[PBE+U] Ni3MnCs4F12 [R-3m]: magnetic moment = 0.05 Bohr magnetons per atom
[WC] 2H-barium manganite [P63/mmc] (remark: not the ground state): magnetic moment = 0.60 Bohr magnetons per atom
[GGA-PBE] VSnPtSe6 [P3m1]: magnetic moment = 0.14 Bohr magnetons per atom
[PW91] NiK2O2 [I4/mmm], -1.2% biaxial strain in the (001) plane: magnetic moment = 0.40 Bohr magnetons per atom
[SCAN] fcc nickel: magnetic moment = 0.75 Bohr magnetons per atom [experimental value: saturation moment per atom 0.606 μB (extrapolated to 0 K)]
[GGA-PBE] FePt [I41/amd]: magnetic moment = 1.63 Bohr magnetons per atom [experimental value: FePt (L1_0, P4/mmm): saturation moment per atom 1.7 μB (approximate value, magnetometry)]
[GGA-PBEsol] Pd2CoNi [P-6m2], on the lattice of Fe2CoNi (remark: doubtful): magnetic moment = 0.74 Bohr magnetons per atom
[PBE+U] Ga2Fe15Gd2C3 [R-3m]: magnetic moment = 0.72 Bohr magnetons per atom
[r²SCAN+rVV10] RuPdSi [P-62m]: magnetic moment = 0.20 Bohr magnetons per atom
[SCAN] Y166 [P6/mmm], -1.2% uniaxial strain along [0001]: magnetic moment = 1.35 Bohr magnetons per atom
[LDA] Zn3Cu2O5 [R3m], on the lattice of Cd2Zn3O5: magnetic moment = 0.00 Bohr magnetons per atom
[GGA-PBE] Sn6Ni3Co3Mg [Cmm2], -0.8% biaxial strain in the (001) plane: magnetic moment = 0.09 Bohr magnetons per atom
[LDA] VSSe [P3m1], +1.6% biaxial strain in the (0001) plane, other dimensions held: magnetic moment = 0.00 Bohr magnetons per atom
[GGA-PBE] NiCoGe [P3m1]: magnetic moment = 0.16 Bohr magnetons per atom
[LDA (VWN)] Co2Pd [P-3m1], -3% biaxial strain in the (0001) plane, other dimensions held: magnetic moment = 1.19 Bohr magnetons per atom
[PBE+U] V2SrP2O10 [Fdd2]: magnetic moment = 0.13 Bohr magnetons per atom
[GGA-PBE] Cr5Te8 [P-3m1], at 2 GPa: magnetic moment = 1.06 Bohr magnetons per atom [experimental value: CrTe1.6 (alloy, C2/m) at ambient pressure: saturation moment per atom 0.9231 μB (saturation magnetization)]
[LDA] NiFe2Mn2 [Fmm2]: magnetic moment = 1.27 Bohr magnetons per atom
[MS2] Ni2AgAl [Fm-3m], on the lattice of Ni2GaAl: magnetic moment = 0.00 Bohr magnetons per atom
[GGA-PBEsol] InFe2O4 [R-3m], +3% biaxial strain in the (0001) plane, other dimensions held: magnetic moment = 1.29 Bohr magnetons per atom
[GGA-PBE] Cr2Cl3I3 [Amm2], on the lattice of Ti2Cl3I3: magnetic moment = 0.75 Bohr magnetons per atom
[BLYP] CuScGaO4 [R3m]: magnetic moment = 0.12 Bohr magnetons per atom
[GGA-PBE] β-manganese pyrovanadate, +1.2% uniaxial strain along [010]: magnetic moment = 0.91 Bohr magnetons per atom
[GGA-PBEsol] V2Mn3CoGa2 [R3m]: magnetic moment = 0.23 Bohr magnetons per atom